formula  space group  case  functional  remark  result  experimental value
Ni2Hf2SeS3  P3m1  temperature: 600  scattering in proportion to the density of states in r2SCAN with spin-orbit coupling  -  thermopower of the undoped material at 600 K with DOS-proportional scattering 155 μV/K  -
rhombohedral MoAsTe  R-3m  ISPIN = 1  r2SCAN+D4  -  average volume per atom 22 Å3/atom  -
tetragonal TlKCl2  I4/mmm  -  r2SCAN+rVV10  -  formation energy -1.7 eV/atom  -
orthorhombic MoNbK3O7  Cmc21  -  DFT (r2SCAN)  -  crystallographic density D_x 4.02 g cm⁻³; signed distance to the hull of all other phases (positive above) 71 meV per atom; cohesive energy 5.29 eV/atom  -
PbBr2O4  Fddd  -  DFT (r2SCAN)  -  net spin moment 0.0 μB per atom  -
orthorhombic copper monotelluride  Cmcm  -  DFT (r2SCAN)  -  net spin moment 0.0 μB per atom  -
Pb2OSe  Pmmn  -  r2SCAN+rVV10  -  formation energy -0.9 eV/atom  -
YAlSi  P63/mmc  -  phonons alone in PBEsol, at 300 K  -  electron mean free path at 300 K 20.3 nm  -
orthorhombic CdBa3  Cmcm  -  DFT (r2SCAN)  -  net spin moment 0.2 μB per atom  -
Ca2P2S6  P21/c  -  r2SCAN with independent particles and HSE06's gap, where absorption reaches 1 per μm  by direct transitions alone, 0.13 eV above the indirect gap  photon energy at α = 1 × 10⁴ cm⁻¹ 4.35 eV  -
tetragonal Rh3H8  I4/mmm  -  linear response in r2SCAN  -  electron-phonon coupling constant 0.32  -
tetragonal ScLiRb2F6  P4/mmm  -  r2SCAN, of the electrons alone, at long wavelengths  -  optical refractive index 1.489; optical anisotropy Δn 0.019  -
orthorhombic yttrium oxynitrate  Pmmn  -  r2SCAN+D4  -  net spin moment 0.0 μB per atom  -
cubic Al2PtNi  Fm-3m  -  DFT-PBEsol  -  room-temperature resistivity 10 μΩ-cm  -
tetragonal Ga3TlCu  P4/nmm  -  linear response in r2SCAN  -  electron-phonon coupling constant 0.98  -
monoclinic Hg2AsP2Br  C2/c  -  r2SCAN+rVV10  -  net spin moment 0.0 μB per atom  -
orthorhombic Au2SrGeS4  I222  -  r2SCAN+rVV10  -  average volume per atom 24 Å3/atom  -
monoclinic PbSr2Na2O5  C2  -  DFT (r2SCAN)  -  signed distance to the hull of all other phases (positive above) 22 meV per atom  -
BaPb4Se5  I4/mmm  -  r2SCAN+rVV10  -  net spin moment 0.0 μB per atom  -
tetragonal neodymium dititanate  I-42d  -  DFT (r2SCAN)  -  average volume per atom 13 Å3/atom  Nd2Ti2O7 (P21): volume = 12.26 Å³/atom (293 K, diffraction)
monoclinic SnICl  P21/c  -  rev-vdW-DF2  -  net spin moment 0.0 μB per atom  -
SrBiO2Cl  Cmcm  -  DFT (r2SCAN)  -  static relative permittivity 14  -
orthorhombic Sc2Pb2O5  Pbam  -  DFT (r2SCAN)  -  average volume per atom 15 Å3/atom  -
Cs2BaSiO4  P21/m  -  DFT (r2SCAN)  -  formation energy -2.6 eV/atom  -
monoclinic InYSb2O8  P2/c  -  hybrid DFT (HSE06)  -  calculated minimum direct band gap 3.68 eV; calculated band gap with SOC 3.63 eV; crystallographic density D_x 6.44 g cm⁻³; signed distance to the hull of all other phases (positive above) 16 meV per atom  -
triclinic CsGeTaS5  P-1  -  r2SCAN+rVV10  -  net spin moment 0.0 μB per atom  -
monoclinic CuBiO2  C2/m  -  DFT-PBEsol  -  average volume per atom 17 Å3/atom  -
rhombohedral Ni6Co6CeB6  R-3m  -  DFT (r2SCAN)  -  crystallographic density D_x 8.09 g cm⁻³; signed distance to the hull of all other phases (positive above) 5 meV per atom; cohesive energy 5.45 eV/atom; DOS(E_F) 0.64 per eV per atom  -
orthorhombic dilithium hydrogen phosphate  Pmn21  -  DFT-PBEsol  -  maximum longitudinal piezoelectric stress coefficient 1.62 C/m2; maximum longitudinal piezoelectric coefficient d_33 26.5 pC/N; maximum longitudinal piezoelectric voltage coefficient 276.1 mV m/N; largest shear piezoelectric strain constant 28.2 pC/N; hydrostatic piezoelectric coefficient d_h 10.1 pC/N; max. k_t² 40.0 %  -
rhombohedral scandium monoboride  R-3m  -  PBEsol with the coupling to phonons  -  electronic specific heat coefficient γ 3.58 mJ/(mol K²)  -
tetragonal Ir2BaBP  P4/nmm  -  DFT (r2SCAN)  -  crystallographic density D_x 10.01 g cm⁻³; signed distance to the hull of all other phases (positive above) -3 meV per atom; cohesive energy 5.97 eV/atom; DOS(E_F) 0.42 per eV per atom  -
monoclinic TcMg2LiN4  Pc  -  an independent-particle absorption spectrum (r2SCAN, shifted to HSE06's gap)  -  birefringence Δn at 589 nm 0.058; RI at 589 nm 2.59; calculated offset of the absorption edge above E_g 0.11 eV  -